Ta2Se5 (space group No. 59), -3% biaxial strain parallel to (001) by PET-MAD-S 1.6+D3(BJ) (machine-learned potential) → average volume per atom 31 A^3/atom
KIn3As2Se2 (space group No. 115) by DFT (LDA) → average volume per atom 31 A^3/atom
Hf4Nb4Mo (space group No. 139), uniaxially strained by -1.2% along [100] by DFT-PBEsol → average volume per atom 19 A^3/atom
BaPbTaNbO6 (space group F-43m) by SCAN+rVV10 → average volume per atom 13 A^3/atom
Ga7N2P3As2 (space group R3m) by DFT-r2SCAN → average volume per atom 18 A^3/atom
KSe3 (space group No. 5) by MACE-MPA-0+D3(BJ) (machine-learned potential) → average volume per atom 30 A^3/atom
FeCo4Pd8 (space group No. 12), P = 8 GPa by DFT-r2SCAN → average volume per atom 13 A^3/atom
BaCu2SnGe (space group No. 107), -1.2% biaxial strain parallel to (001) by MACE-MPA-0 (machine-learned potential) → average volume per atom 22 A^3/atom
Sc2CI2 (space group No. 164), -1.5% biaxial strain parallel to (0001) by r2SCAN+D3(BJ) → average volume per atom 23 A^3/atom
Ag4Ge2S4TeSe (space group No. 8), +1% biaxial strain parallel to (001) by DFT-PBEsol → average volume per atom 24 A^3/atom
Ru2Nb2C3 (space group No. 12) by DFT-r2SCAN → average volume per atom 12 A^3/atom
Co5Ni2Si2Ge2 (space group No. 156), uniaxially strained by +2% along [11-20] by DFT-PBEsol → average volume per atom 11 A^3/atom
MgTaRuCu (space group No. 216) by DFT-PBEsol → average volume per atom 15 A^3/atom
TiCo4Al3 (space group No. 123) by PET-OMat-S (machine-learned potential) → average volume per atom 12 A^3/atom
CaHF (space group P4222) by PET-OMat-S (machine-learned potential) → average volume per atom 14 A^3/atom
Ti3PtSi4 (space group No. 6), uniaxially strained by -1.5% along [001] by DFT-r2SCAN → average volume per atom 15 A^3/atom
Au3PSe4 (space group No. 121) by vdW-DF3-opt1 → average volume per atom 24 A^3/atom
GeS2 (space group No. 137), uniaxially strained by +1% along [001] by rVV10 → average volume per atom 23 A^3/atom; vs measured: unstrained GeS2 (I-42d): volume = 22.88 Å³/atom (diffraction)
LaYAl2O6 (space group Pmma), Pmma order with 67% unlike pairs by DFT-r2SCAN → average volume per atom 11 A^3/atom
FePbSi (space group Ima2) by DFT-PBEsol (remark: not the ground state) → average volume per atom 16 A^3/atom
HfSn2TiS8 (space group No. 12), +3.6% biaxial strain parallel to (001) by DFT-r2SCAN → average volume per atom 24 A^3/atom
Ca3WO6 (space group Fm-3m), at 3 GPa by PET-MAD-S 1.6 (machine-learned potential) → average volume per atom 13 A^3/atom; vs measured: Ca3WO6 (P21/c) at ambient pressure: volume = 12.91 Å³/atom (diffraction)
LaPdInGa2 (space group No. 44) by SevenNet-l3i5 (machine-learned potential) → average volume per atom 22 A^3/atom
Mn2HfWO8 (space group No. 65) by MACE-MPA-0 (machine-learned potential) → average volume per atom 12 A^3/atom
SnHg2Cd3Se6 (space group No. 5) by DFT-r2SCAN → average volume per atom 24 A^3/atom
AgHg2InS4 (space group No. 31) by DFT-PBEsol → average volume per atom 25 A^3/atom
Sn6GeC5 (space group No. 156) by DFT-r2SCAN → average volume per atom 18 A^3/atom
Mg2NiS4 (space group No. 74) by DFT-r2SCAN → average volume per atom 19 A^3/atom
In4NSb3 (space group No. 160) by DFT-r2SCAN → average volume per atom 30 A^3/atom
CuC2N3 (space group No. 63), uniaxially strained by +2% along [001] by rev-vdW-DF2 → average volume per atom 14 A^3/atom
CsRbCu2F6 (space group I422), at 2 GPa by PET-MAD-S 1.6 (machine-learned potential) → average volume per atom 15 A^3/atom
Pd3In2Sn3 (space group No. 166) by PET-OMAD-S (machine-learned potential) → average volume per atom 20 A^3/atom